{"compound": "La2BiO3Br3", "space_group": "Pmmn", "method": "DFT-r2SCAN", "calculated smallest direct band-gap energy Eg,dir [eV]": 3.91}
{"compound": "ThNCl", "space_group": "P4/nmm", "method": "HSE06+D3", "calculated smallest direct band-gap energy Eg,dir [eV]": 3.89, "mass per unit volume [g/cm³]": 8.37, "signed distance to the hull of all other phases (positive above) [meV/atom]": -317}
{"compound": "pyrite-type cobalt phosphosulfide", "method": "DFT-PBE", "calculated smallest direct band-gap energy Eg,dir [eV]": 1.43}
{"compound": "lithiated spinel LCO", "method": "DFT-r2SCAN", "calculated smallest direct band-gap energy Eg,dir [eV]": 1.96}
{"compound": "rhombohedral sodium lutetium niobium oxide (NaLu2NbO6)", "space_group": "R3", "method": "DFT-HSE06", "calculated smallest direct band-gap energy Eg,dir [eV]": 5.69, "mass per unit volume [g/cm³]": 7.17}
{"compound": "trigonal potassium yttrium zinc oxide (K2Y2ZnO5)", "space_group": "P3m1", "method": "DFT-HSE06", "calculated smallest direct band-gap energy Eg,dir [eV]": 4.08, "mass per unit volume [g/cm³]": 4.38, "signed distance to the hull of all other phases (positive above) [meV/atom]": 22}
{"compound": "Cu2Be7Te8", "space_group": "Pm", "method": "DFT-HSE06", "calculated smallest direct band-gap energy Eg,dir [eV]": 2.02}
{"compound": "orthorhombic silver tantalum sulfide (Ag3TaS4)", "space_group": "Pmn21", "method": "DFT-HSE06", "calculated smallest direct band-gap energy Eg,dir [eV]": 2.63}
{"compound": "tetragonal Cl2CrCsF", "space_group": "I4/mcm", "method": "r2SCAN+rVV10", "calculated smallest direct band-gap energy Eg,dir [eV]": 1.87}
{"compound": "2H-cuprous chromite", "experiment": "CuCrO2 (R-3m): smallest direct gap = 3.24 eV (powder, 295 K, diffuse reflectance)", "method": "DFT-HSE06", "calculated smallest direct band-gap energy Eg,dir [eV]": 3.49}
{"compound": "monoclinic IrOsSbTe3", "space_group": "P21", "method": "DFT-HSE06", "calculated smallest direct band-gap energy Eg,dir [eV]": 1.18}
{"compound": "Cs2KFeF6", "space_group": "Fm-3m", "method": "DFT-HSE06", "calculated smallest direct band-gap energy Eg,dir [eV]": 6.39, "mass per unit volume [g/cm³]": 4.15}
{"compound": "fluoroperovskite cesium calcium fluoride", "method": "DFT-HSE06", "calculated smallest direct band-gap energy Eg,dir [eV]": 9.25}
{"compound": "rutile hafnia", "experiment": "HfO2 (phase not stated): smallest direct gap = 5.9 eV, density = 10.108 g/cm³ (X-ray diffraction)", "method": "DFT-HSE06", "calculated smallest direct band-gap energy Eg,dir [eV]": 5.65, "mass per unit volume [g/cm³]": 9.26}
{"compound": "cubic vanadium diiodide", "space_group": "Fd-3m", "method": "DFT-HSE06", "calculated smallest direct band-gap energy Eg,dir [eV]": 3.54}
{"compound": "orthorhombic ClCrO4Sr2", "space_group": "Pbcm", "method": "r2SCAN+U", "calculated smallest direct band-gap energy Eg,dir [eV]": 0.62}
{"compound": "cubic magnesium indium fluoride (MgInF3)", "space_group": "Pm-3m", "method": "DFT-HSE06", "calculated smallest direct band-gap energy Eg,dir [eV]": 4.07}
{"compound": "orthorhombic strontium niobium nitride (Sr5NbN5)", "space_group": "Pbcm", "method": "DFT-HSE06", "calculated smallest direct band-gap energy Eg,dir [eV]": 2.26, "mass per unit volume [g/cm³]": 4.69, "signed distance to the hull of all other phases (positive above) [meV/atom]": -70}
{"compound": "monoclinic sodium copper vanadium selenide (NaCu2VSe4)", "space_group": "Cc", "method": "DFT-HSE06", "calculated smallest direct band-gap energy Eg,dir [eV]": 1.71}
{"compound": "B2SeS2", "space_group": "Cm", "method": "r2SCAN+rVV10", "calculated smallest direct band-gap energy Eg,dir [eV]": 2.38}
{"compound": "dolomite-type C2MgO6Sr", "method": "DFT-HSE06", "calculated smallest direct band-gap energy Eg,dir [eV]": 7.33, "mass per unit volume [g/cm³]": 3.33, "signed distance to the hull of all other phases (positive above) [meV/atom]": 3}
{"compound": "monoclinic magnesium beryllium selenide (MgBe2Se3)", "space_group": "Cc", "method": "DFT-HSE06", "calculated smallest direct band-gap energy Eg,dir [eV]": 4.35}
{"compound": "monoclinic arsenic(III) oxide", "space_group": "Cc", "experiment": "As2O3 (monoclinic, P21/c): band gap = 4.0 eV", "method": "DFT-HSE06", "calculated smallest direct band-gap energy Eg,dir [eV]": 5.35}
{"compound": "Ba2HgWO6", "space_group": "R-3", "method": "HSEsol", "calculated smallest direct band-gap energy Eg,dir [eV]": 4.30, "mass per unit volume [g/cm³]": 8.61, "signed distance to the hull of all other phases (positive above) [meV/atom]": 35}